{"formula": "Pt2In3", "sg": "P-3m1", "case": "hafnium replacing indium (HfIn) (11-fold site), 11.1% Hf-doped", "xc": "r²SCAN", "density of states within about 0.4 eV of the Fermi level [states/eV per atom]": 0.253}
{"formula": "Ti2WCo9", "sg": "R3m", "case": "neutral titanium antisite on the cobalt site (TiCo) (site 2 of 3), supercell size: 36 atoms", "xc": "r²SCAN", "density of states within about 0.4 eV of the Fermi level [states/eV per atom]": 0.898}
{"formula": "Ba2Pd6AlB", "sg": "C2/m", "case": "neutral aluminum antisite on the palladium site (AlPd), supercell size: 30 atoms", "xc": "HSE06", "density of states within about 0.4 eV of the Fermi level [states/eV per atom]": 0.311}
{"formula": "CaAu2In", "sg": "Fm-3m", "case": "Cd substituting for Au, 1 in 16", "xc": "r²SCAN", "density of states within about 0.4 eV of the Fermi level [states/eV per atom]": 0.354}
{"formula": "Ca5Zn2Al", "sg": "Fmmm", "xc": "LDA", "density of states within about 0.4 eV of the Fermi level [states/eV per atom]": 0.867}
{"formula": "HfRh6SiP3", "sg": "P-6", "xc": "LDA", "density of states within about 0.4 eV of the Fermi level [states/eV per atom]": 0.462}
{"formula": "TiNb5Co4Ni2", "sg": "Imm2", "xc": "r²SCAN", "density of states within about 0.4 eV of the Fermi level [states/eV per atom]": 0.943}
{"formula": "Ti5Te8", "sg": "C2/m", "case": "neutral interstitial carbon atom (C_i), supercell size: 26 atoms", "xc": "PBEsol", "density of states within about 0.4 eV of the Fermi level [states/eV per atom]": 0.666}
{"formula": "MnB2", "sg": "P6/mmm", "case": "gallium replacing manganese (GaMn), sublattice concentration 1/8", "xc": "PBEsol", "remark": "not the ground state", "density of states within about 0.4 eV of the Fermi level [states/eV per atom]": 0.408, "spin polarisation near the Fermi level [%]": 0.01, "net spin moment of the cell [μB]": 12.49, "largest spin moment on one atom [μB]": 2.261}
{"formula": "Ti6CN2", "sg": "P42/mnm", "case": "As substituting for N, 1 in 8", "xc": "PBEsol", "density of states within about 0.4 eV of the Fermi level [states/eV per atom]": 0.562}
{"formula": "In3Se4", "sg": "R-3m", "case": "hafnium replacing indium (HfIn) (6-fold site), sublattice concentration 1/12", "xc": "rev-vdW-DF2", "density of states within about 0.4 eV of the Fermi level [states/eV per atom]": 0.337}
{"formula": "ZrNb5N6", "sg": "P-6m2", "xc": "HSEsol", "density of states within about 0.4 eV of the Fermi level [states/eV per atom]": 0.176}
{"formula": "Hf3Zr3Ti2N8", "sg": "Cm", "case": "neutral zirconium vacancy defect (VZr) (site 2 of 3), supercell size: 48 atoms", "xc": "v2-sregTM", "density of states within about 0.4 eV of the Fermi level [states/eV per atom]": 0.325}
{"formula": "TiRu2Ni2Al3", "sg": "Amm2", "xc": "SOGGA11", "density of states within about 0.4 eV of the Fermi level [states/eV per atom]": 0.490, "shear modulus (Hill average) [GPa]": 75.71, "Young's modulus (Hill average) [GPa]": 196.9, "Poisson's ratio (Hill average)": 0.301}
{"formula": "D022 NbAl3", "sg": "I4/mmm", "case": "indium replacing aluminum (InAl) (site 2 of 2), 2.08% In-doped", "xc": "HISS", "density of states within about 0.4 eV of the Fermi level [states/eV per atom]": 0.115}
{"formula": "LaMn7O12", "sg": "Im-3", "xc": "BEEF-vdW", "density of states within about 0.4 eV of the Fermi level [states/eV per atom]": 0.277, "spin polarisation near the Fermi level [%]": 22.48, "largest spin moment on one atom [μB]": 3.823, "experiment": "LaMn7O12 (monoclinic quadruple perovskite I2/m, C2/m): ordered moment = 3.86 μB (for Mn, 1.5 K, neutron powder diffraction)"}
{"formula": "NiAs-type SnCu", "sg": "P63/mmc", "xc": "HSE06", "density of states within about 0.4 eV of the Fermi level [states/eV per atom]": 0.287}
{"formula": "Sc4PdZnAl2", "sg": "R-3m", "xc": "HSE06", "density of states within about 0.4 eV of the Fermi level [states/eV per atom]": 0.421}
{"formula": "1T-VS2", "case": "aluminum replacing vanadium (Al_V), 25% Al-doped", "xc": "r2SCAN+D3(BJ)", "density of states within about 0.4 eV of the Fermi level [states/eV per atom]": 0.448, "spin polarisation near the Fermi level [%]": 76.75, "net spin moment of the cell [μB]": 2.083, "largest spin moment on one atom [μB]": 0.954}
{"formula": "ScRh6P4", "sg": "P-6", "xc": "r2SCAN+SOC", "density of states within about 0.4 eV of the Fermi level [states/eV per atom]": 0.446}
{"formula": "CaZn2Sn2", "sg": "P4/nmm", "case": "neutral Sn-on-Ca antisite, 30-atom cell", "xc": "r²SCAN", "density of states within about 0.4 eV of the Fermi level [states/eV per atom]": 0.243}
{"formula": "CuPb2", "sg": "Fm-3m", "xc": "HISS", "remark": "doubtful", "density of states within about 0.4 eV of the Fermi level [states/eV per atom]": 0.524}
{"formula": "Pd2Ge", "sg": "I4/mmm", "xc": "PBEsol", "density of states within about 0.4 eV of the Fermi level [states/eV per atom]": 0.348}
{"formula": "CdI2-type PdTe2", "case": "beryllium replacing palladium (BePd), sublattice concentration 1/9", "xc": "r2SCAN+SOC", "density of states within about 0.4 eV of the Fermi level [states/eV per atom]": 0.447}
{"formula": "Ta2RuPt", "sg": "I4/mmm", "case": "iron replacing ruthenium (FeRu), sublattice concentration 1/8", "xc": "HSE06", "density of states within about 0.4 eV of the Fermi level [states/eV per atom]": 0.572}
{"formula": "Hf3Ta3NbC7", "sg": "P1", "xc": "rev-vdW-DF2", "density of states within about 0.4 eV of the Fermi level [states/eV per atom]": 0.272}
{"formula": "MnCoNi2", "sg": "P4/mmm", "xc": "r²SCAN", "density of states within about 0.4 eV of the Fermi level [states/eV per atom]": 0.623, "spin polarisation near the Fermi level [%]": -48.77, "largest spin moment on one atom [μB]": 3.515}
{"formula": "trigonal BaSi2", "xc": "r2SCAN+SOC", "density of states within about 0.4 eV of the Fermi level [states/eV per atom]": 0.284}
{"formula": "Y2SiGe2", "sg": "C2/m", "xc": "r²SCAN", "density of states within about 0.4 eV of the Fermi level [states/eV per atom]": 0.308, "energy of mixing from Y2Ge3 and Y2Si3 in the Immm structure [meV/atom]": 18.22}
{"formula": "NbW2S5Te", "case": "neutral sulfur vacancy defect (VS) (site 4 of 5) in a sheet, supercell size: 27 atoms", "xc": "PBEsol", "density of states within about 0.4 eV of the Fermi level [states/eV per atom]": 0.332}
{"formula": "BaPtP2", "sg": "P2/m", "xc": "r2SCAN+SOC", "density of states within about 0.4 eV of the Fermi level [states/eV per atom]": 0.104}
{"formula": "Mg2ZrFeRh4", "sg": "P4/mmm", "case": "copper replacing magnesium (CuMg) (site 1 of 2), sublattice concentration 1/8", "xc": "PBEsol", "density of states within about 0.4 eV of the Fermi level [states/eV per atom]": 0.463, "spin polarisation near the Fermi level [%]": 0.22, "net spin moment of the cell [μB]": 16.83, "largest spin moment on one atom [μB]": 3.232}